Computed values

| formula | space group | case | theory | remark | result | experiment |
|---|---|---|---|---|---|---|
| Bi4NO4Br | No. 12 | - | PET-OMat-S+D3(BJ) (machine-learned potential) | - | average volume per atom 18.1 Å^3/atom | - |
| L12 TiPt3 | Pm-3m | - | GGA-PBEsol | - | lowest zone-center optical phonon frequency (negative if imaginary) 106.6 cm-1 | - |
| NaBiS2 | R-3m | -1.5% biaxial strain in the (0001) plane, other dimensions held | PET-OMAD-S (machine-learned potential) | - | lowest zone-center optical phonon frequency (negative if imaginary) 99.34 cm-1 | - |
| GaAl2As3 | No. 119 | +3% (110) biaxial strain | GFN1-xTB (tight binding) | without LO-TO splitting | highest optical phonon frequency at Γ 344 cm-1 | - |
| Mo4S3Se5 | P3m1 | P3m1 order with 30% unlike pairs | DFT-LDA | doubtful: it includes the strain energy of another functional's geometry | energy per atom referenced to the P3m1-ordered phase with 15% unlike pairs -2.361 meV per atom | - |
| cubic perovskite lanthanum indium oxide | - | - | HSEsol | - | theoretical direct band gap 4.492 eV | - |
| NbTaLiNaS6 | No. 146 | - | PBE0@PBE | - | theoretical bandgap energy 2.48 eV | - |
| WZ indium monophosphide | - | - | GW (G₀W₀@PBE) | - | theoretical bandgap energy 0.95 eV | InP (P63mc): band gap = 1.42 eV (nanostructure, 300 K, photoluminescence) |
| CdGe2Br6 | No. 164 | - | optB88-vdW | - | CBM effective mass 0.34 m_e | - |
| AlGaZn3O6 | No. 160 | ε_[0001] = +3%, uniaxial | GGA-PBE | - | CBM effective mass 0.22 m_e | - |
| ZnSe (zinc monoselenide) | No. 129 | +1.5% (001) biaxial strain | r²SCAN+D3(BJ) | without LO-TO splitting | highest optical phonon frequency at Γ 238 cm-1 | unstrained ZnSe (zinc blende, F-43m): highest zone-centre phonon = 205 cm⁻¹ (powder, 300 K, Raman scattering) |
| BiSbN2Cl2 | Cmmm | - | RPBE | - | average volume per atom 21.1 Å^3/atom | - |
| Ta2Zr3 | No. 156 | - | EAM (force field) | doubtful: it relaxed to a cell whose proportions differ from the given one's by over 8% | bulk modulus B 108 GPa | - |
| GaSe (gallium monoselenide) | - | nanosheet, +2% in-plane biaxial strain | r²SCAN | - | CBM depth below vacuum 3.99 eV | - |
| SnSiO4 | Cmmm | -1.5% biaxial strain in the (010) plane | PW91 | - | average volume per atom 10.1 Å^3/atom | - |
| GaAl2P3 | No. 8 | - | GGA-PBEsol | - | calculated density 2.946 g/cc; average nearest-neighbour interatomic distance 2.362 Å; cell parameter a 6.688 Å; b lattice parameter 11.58 Å; c 6.688 Å; lattice parameter β (conventional cell) 109.5 deg | - |
| VTiHfN3 | No. 107 | +1.2% (001) biaxial strain | r²SCAN | - | εzz (z normal to the (001) plane) -0.597 % | - |
| ReSTe | No. 187 | 4 GPa | r²SCAN | - | average DOS within approximately ±0.2 eV of the Fermi level 0.822 states/eV per atom | - |
| GeC | R-3m | - | PET-OMAD-S (machine-learned potential) | - | lowest zone-center optical phonon frequency (negative if imaginary) 137.4 cm-1 | - |
| NbNiSr2O6 | No. 225 | - | PBE+U | - | magnetization M 0.10 μ_B/atom | - |
| PbTi2HfS6 | P4/mmm | - | rev-vdW-DF2 | - | average DOS within approximately ±0.2 eV of the Fermi level 0.578 states/eV per atom | - |
| Pd5PtGe2Si | No. 6 | - | PET-OMat-S (machine-learned potential) | without LO-TO splitting | highest optical phonon frequency at Γ 323 cm-1 | - |
| InScY2N4 | No. 160 | 8 GPa | GGA-PBEsol | - | cell parameter a 3.308 Å; c 31.78 Å; calculated density 6.510 g/cc; average nearest-neighbour interatomic distance 2.303 Å; distance from yttrium to the closest atom in its first coordination shell 2.339 Å; longest center-to-vertex distance in the Y coordination polyhedron 2.381 Å | - |
| tetragonal potassium metaniobate | - | ε_[110] = -2.25%, uniaxial | PET-OMAD-S (machine-learned potential) | - | average volume per atom 12.7 Å^3/atom | unstrained KNbO3 (P4mm): volume = 12.98 Å³/atom (diffraction) |